DFT results

r2SCAN run on tetragonal Cu2PtGe (P4/mmm, No. 123) finished: volume = 13.4 Å³/atom
r2SCAN run on tetragonal SrAg2Br4 (I4/mmm, No. 139) finished: formation energy = -1.24 eV/atom
r2SCAN+rVV10 run on Li2SbTe9 (P-3m1) finished: density = 5.96 g/cm³, energy above competing phases = 37 meV/atom, cohesive energy = 2.67 eV/atom, states at Fermi level = 0.27 per eV per atom
PBEsol run on RbTaO3 (R3m) finished: volume = 13.1 Å³/atom; vs lab value: RbTaO3 (C2/m): volume 16.53 Å³/atom (diffraction)
r2SCAN run on orthorhombic Zn2NBr (Pna21, No. 33) finished: density = 5.17 g/cm³, energy above competing phases = -105 meV/atom, cohesive energy = 2.78 eV/atom
PET-MAD, harmonic (on a structure that the potential relaxed and DFT didn't) run on orthorhombic Se2Cl2 (Pcca, No. 54) finished: lowest optical phonon at Γ (negative if imaginary) by a learned potential = 17 cm⁻¹, highest phonon at Γ without the LO shift by a learned potential = 361 cm⁻¹, lowest phonon among the waves that double the cell (negative if imaginary) by a learned potential = 13 cm⁻¹, most imaginary phonon (negative, or 0 if there is none) by a learned potential = 0 cm⁻¹, top of the phonon spectrum by a learned potential = 364 cm⁻¹, mean phonon frequency by a learned potential = 133 cm⁻¹
r2SCAN run on orthorhombic ErGa4 (Cmmm, No. 65) finished: volume = 18.5 Å³/atom
r2SCAN run on Y3Be2Si4 (P-62m) finished: density = 4.12 g/cm³, energy above competing phases = 14 meV/atom, cohesive energy = 5.03 eV/atom, states at Fermi level = 0.24 per eV per atom
HSE06 run on monoclinic Rb2BiCl3F2 (P21/m, No. 11) finished: computed least direct gap = 5.19 eV
HSE06 run on monoclinic YZr2TaO8 (P2/c, No. 13) finished: computed least direct gap = 5.01 eV, computed band gap with spin-orbit coupling = 4.98 eV, density = 6.82 g/cm³, energy above competing phases = 56 meV/atom
r2SCAN run on tetragonal FeCuBe2 (P4/mmm, No. 123), spin polarisation off finished: formation energy = 0.04 eV/atom
r2SCAN run on LuPd2Al (Fm-3m) finished: volume = 17.1 Å³/atom
r2SCAN run on monoclinic KH3Se2 (Cm, No. 8) finished: net magnetic moment = 0.00 μB/atom
HSE06 run on rhombohedral HoBiHg2O6 (R-3, No. 148) (remark: 4f levels left out) finished: computed least direct gap = 1.88 eV
r2SCAN, without spin-orbit coupling run on orthorhombic HgCdAsBr (I212121, No. 24) finished: mean electron effective mass = 0.16 m_e
r2SCAN run on hexagonal RaBaNi2O6 (P-6m2, No. 187) finished: computed band gap = 1.58 eV